{"formula": "CoIr3 (11-20)", "sg": "#166", "case": "8.0 Å film", "xc": "DFT (LDA)", "net magnetic moment [μB per atom]": 0.37}
{"formula": "Co3Ru3Ni2Cu6", "sg": "Amm2", "xc": "DFT-PBEsol", "mean distance from Ru to its 12 nearest neighbours [Å]": 2.529}
{"formula": "Mo3Ta", "sg": "#123", "case": "Vac_Mo[0] (site 1 of 4), 32-atom cell", "xc": "DFT-r2SCAN", "mean outward shift of the defect site's first shell of neighbours [Å]": -0.036, "largest shift of a host atom [Å]": 0.036}
{"formula": "Sn2AlNb5", "sg": "#15", "case": "Zr_Nb (15-fold site), 1 in 20", "xc": "r²SCAN+SOC", "remark": "doubtful: it includes the strain energy of another functional's geometry", "substitution energy [eV]": -0.45}
{"formula": "VF3 (001)", "sg": "#62", "case": "7.8 Å film", "xc": "DFT-r2SCAN", "mean distance to the nearest neighbour [Å]": 1.850, "distance between the film's outermost nuclei [Å]": 8.100, "shortest distance between two atoms [Å]": 1.736}
{"formula": "TaCu", "sg": "P4/nmm", "case": "(101) surface, 10.4 Å film", "xc": "DFT-r2SCAN", "work function [eV]": 4.55}
{"formula": "SnNiY", "sg": "#189", "xc": "PET-OMat-S (machine-learned potential)", "formation energy [eV per atom]": -0.68}
{"formula": "CdCuBi4S8", "sg": "C2/m", "xc": "MACE-MPA-0 (machine-learned potential)", "highest zone-centre vibration of the computed cell [cm⁻¹]": 298.5}
{"formula": "CdAtCl", "sg": "#5", "xc": "DFT-PBEsol", "mean electron effective mass [electron masses]": 0.28}
{"formula": "SnAg4Au", "case": "(010)-oriented film, about 9 Å thick (on the ordered crystal's own axes), with Sb for the outermost Sn", "xc": "HSEsol", "work function [eV]": 4.48}
{"formula": "Zn2Cd2S3Se", "sg": "#38", "case": "Se_S[0] (site 1 of 2), 32-atom cell", "xc": "DFT-HSE06", "calculated widest gap near the Fermi level [eV]": 2.101, "calculated gap between filled and empty levels [eV]": 2.101}
{"formula": "CrInO3", "sg": "#148", "case": "H_i[0], 40-atom cell", "xc": "SCAN+rVV10", "net spin moment of the cell [μB]": 24.93, "largest spin moment on one atom [μB]": 3.517}
{"formula": "MnFePtNi3", "sg": "P4mm", "xc": "DFT-PBEsol", "transverse speed of sound in a polycrystal [km/s]": 2.603, "elastic Debye temperature [K]": 380.9}
{"formula": "NiTaSi", "sg": "#166", "xc": "r²SCAN+rVV10", "density of states within about 0.2 eV of the Fermi level [states/eV per atom]": 0.513}
{"formula": "Ag9AuSn4", "sg": "P1", "case": "middle pair", "xc": "DFT-HSE06", "remark": "doubtful: it includes the strain energy of another functional's geometry", "interaction energy of the pair (negative for attraction) [eV]": -0.005}
{"formula": "TaNaN2", "sg": "#122", "case": "Ta_i[0], 32-atom cell", "xc": "r²SCAN+D3(BJ)-ATM", "net spin moment of the cell [μB]": 0.993, "largest spin moment on one atom [μB]": 0.104}
{"formula": "Sc2SbBi", "sg": "#166", "case": "Vac_Sc[0], 28-atom cell, from the pure elements", "xc": "DFT-HSE06", "remark": "doubtful: it includes the strain energy of another functional's geometry", "formation energy [eV]": 3.84}
{"formula": "Ni8Zr7Ti", "sg": "I4/mmm", "xc": "SevenNet-l3i5 (machine-learned potential)", "highest zone-centre vibration of the computed cell [cm⁻¹]": 221.4, "energy of mixing from NiTi and NiZr in the I4/mmm structure [meV/atom]": 18.54}
{"formula": "NpO2", "sg": "#225", "xc": "DFT-PBEsol", "formation energy [eV per atom]": -3.07, "measured": "formation enthalpy -1070 kJ/mol (298 K)"}
{"formula": "β-TaNO", "case": "In_Ta, 1 in 8", "xc": "DFT-r2SCAN", "lattice constant a [Å]": 5.066, "lattice constant b [Å]": 5.009, "lattice constant c [Å]": 5.284, "mean distance from the doped site to its 7 nearest neighbours [Å]": 2.229, "change in volume per atom [%]": 2.877}
{"formula": "VLi3S3Se", "sg": "#160", "xc": "DFT-PBEsol", "median energy of the optical transitions [eV]": 4.634}
{"formula": "Rh5V3", "sg": "#38", "xc": "SevenNet-l3i5 (machine-learned potential)", "volume [Å³ per atom]": 13.9}
{"formula": "Pd3RhCa4", "sg": "#123", "case": "Rh_Ca[0], 32-atom cell", "xc": "v2-sregTM", "density of states within about 0.4 eV of the Fermi level [states/eV per atom]": 0.528}
{"formula": "ZnGeO3 ilmenite", "case": "Au_Zn, 1 in 8", "xc": "DFT-PBEsol", "remark": "doubtful: two programs disagree under PBEsol", "substitution energy [eV]": 5.24}